Q: What does BEEF-vdW give for AuCu₃ (No. 139)?
A: The density of states within about 0.4 eV of the Fermi level is 0.291 states/eV per atom.

Q: What does DFT-LDA give for a neutral iron-on-rhodium antisite defect (Fe_Rh) in Fe₇Rh (No. 229) (32-atom simulation cell, Rh-rich chemical potentials) (remark: doubtful: it includes the strain energy of another functional's geometry)?
A: The defect formation energy is 0.07 eV.

Task: estimate the AM05 result for V₂Pt (No. 139).
Answer: calculated band gap 0.00 eV

Q: What does r²SCAN give for a neutral carbon interstitial defect (Cᵢ) in Ba₂Al₇Ge (No. 115) (relative to the pure elements, supercell of 40 atoms)?
A: The defect formation energy is 0.92 eV.

Q: What does HSE give for zinc substituting for aluminum (Zn_Al) (next to 1 As and 3 P) in Ga₃Al₃P₅As (No. 3) (1 out of 6)?
A: The calculated gap between filled and empty levels is 0.000 eV.

Q: What does r²SCAN give for a neutral vacant yttrium site (Va_Y) (16-fold site) in YRh₂Pt (No. 12) (36-atom simulation cell)?
A: The density of states within about 0.4 eV of the Fermi level is 0.761 states/eV per atom.

Q: What does r²SCAN give for substitutional hafnium (Hf_Sn) in α-tin (No. 227) (1 out of 32)?
A: The substitution energy is 1.88 eV.

Task: estimate the GGA-PBEsol result for a neutral vacant cobalt site (Va_Co) in Ta₂Ru₅Co (No. 123) (relative to the pure elements, supercell of 32 atoms).
Answer: defect formation energy 2.63 eV

Task: estimate the GGA-PBEsol result for the (10-11) face of Ni₂Se₃ (No. 167) (d_slab = 10.0 Å).
Answer: surface energy 0.67 J/m²

Q: What does MVS give for the (11-20) face of BaPt₂In (No. 166) (d_slab = 9.3 Å)?
A: The work function is 3.36 eV.

Q: What does HSE give for the (10-10) face of V₃Mo₂Cr₄ (No. 164) (d_slab = 7.2 Å)?
A: The work function is 4.09 eV.

Task: estimate the HISS result for the (10-10) surface of YPd2Sn (P63/mmc) (7.8 Å film).
Answer: density of states within about 0.2 eV of the Fermi level 0.575 states/eV per atom

Task: estimate the r²SCAN result for Fe₆Ga (No. 166).
Answer: density of states within about 0.2 eV of the Fermi level 0.467 states/eV per atom, spin polarisation near the Fermi level -26.43 % and largest spin moment on one atom 2.776 μB

Q: What does r²SCAN give for a neutral sulfur-on-lead antisite defect (S_Pb) (site 1 of 3) in Pb₅SnS₆ (No. 12) (relative to the pure elements, supercell of 36 atoms)?
A: The defect formation energy is 1.79 eV.

Q: What does r²SCAN give for neutral interstitial platinum (Ptᵢ) in CaPt₂GeSi (No. 129) (30-atom simulation cell)?
A: The density of states within about 0.4 eV of the Fermi level is 0.371 states/eV per atom.

Q: What does PET-OMat-S (machine-learned potential) give for As substituting for P in NaAlPO4F (C2/c) (1 in 4)?
A: The substitution energy is 3.94 eV.

Task: estimate the GGA-PBEsol result for FrRbMnF₆ (No. 216).
Answer: largest spin moment on one atom 2.487 μB

Task: estimate the LAK result for a neutral Ga-on-Sn antisite (site 2 of 3) in Sr2Mg3GaSn4 (P-4m2) (30-atom cell, from the pure elements) (remark: doubtful: it includes the strain energy of another functional's geometry).
Answer: defect formation energy -0.10 eV

Task: estimate the HSE result for In₄GaP₃As₂ (No. 44).
Answer: calculated smallest direct gap 0.989 eV

Q: What does PBEsol+DMFT give for tetragonal magnesium orthotitanate?
A: The largest lasting moment of a d shell in the paramagnet is 0.000 μB and the largest instantaneous moment of a d shell is 1.158 μB.

Task: estimate the GGA-PBEsol result for Mg₂La₃In (No. 123).
Answer: volume 29.8 Å³ per atom

Task: estimate the HSE result for a neutral vacant zinc site (Va_Zn) (site 1 of 2) in MgHgZn₂Te₄ (No. 156) (relative to the pure elements, supercell of 32 atoms) (remark: doubtful: it includes the strain energy of another functional's geometry).
Answer: defect formation energy 3.08 eV

Task: estimate the PET-OMat-S (machine-learned potential) result for a neutral Cu interstitial in Ge5Si (C2) (48-atom cell, Si-rich).
Answer: defect formation energy 0.48 eV

Task: estimate the GGA-PBEsol result for the (100) face of InSn₃Bi (No. 11) (d_slab = 7.7 Å).
Answer: mean distance to the nearest neighbour 3.101 Å, distance between the film's outermost nuclei 6.610 Å and shortest distance between two atoms 3.033 Å

Task: estimate the HISS result for a neutral vacant silver site (Va_Ag) (site 2 of 4) in Ag₅Cu₃ (No. 8) (32-atom simulation cell).
Answer: density of states within about 0.4 eV of the Fermi level 0.220 states/eV per atom

Task: estimate the GGA-PBEsol result for Co₂Pd₃Ni₃ (No. 8).
Answer: density of states within about 0.4 eV of the Fermi level 1.252 states/eV per atom, spin polarisation near the Fermi level -63.37 % and largest spin moment on one atom 1.875 μB

Q: What does HSE give for the (11-20) surface of Mg2Zn3Se2Te3 (R3m) (4.3 Å film)?
A: The electron affinity is 2.99 eV.

Q: What does PET-OMat-S+D3(BJ) (machine-learned potential) give for a neutral aluminum-on-arsenic antisite defect (Al_As) (site 1 of 7) in InGa₄Al₂As₇ (No. 160) (relative to the pure elements, supercell of 42 atoms)?
A: The defect formation energy is 2.26 eV.

Q: What does HSE give for a neutral vacant indium site (Va_In) (site 2 of 2) in MgIn₂GeO₆ (No. 146) (40-atom simulation cell)?
A: The calculated widest gap near the Fermi level is 1.982 eV, the calculated gap between filled and empty levels is 1.168 eV, the net spin moment of the cell is 3 μB and the largest spin moment on one atom is 0.750 μB.

Q: What does rMS-RPBEl give for hexagonal close-packed nickel?
A: The density of states within about 0.4 eV of the Fermi level is 1.301 states/eV per atom, the spin polarisation near the Fermi level is -72.62 % and the largest spin moment on one atom is 0.683 μB.
Measurements on Ni (Fm-3m) find an ordered moment of 0.6 μB (for Ni, reduced to saturation at 0 K).

Task: estimate the r²SCAN result for Sc substituting for Ta in Ta (Im-3m) (1 in 32).
Answer: density of states within about 0.4 eV of the Fermi level 1.274 states/eV per atom

Task: estimate the HSE result for Pb substituting for Sr in Sr6TaO8 (Fm-3m) (1 in 12).
Answer: density of states within about 0.4 eV of the Fermi level 0.015 states/eV per atom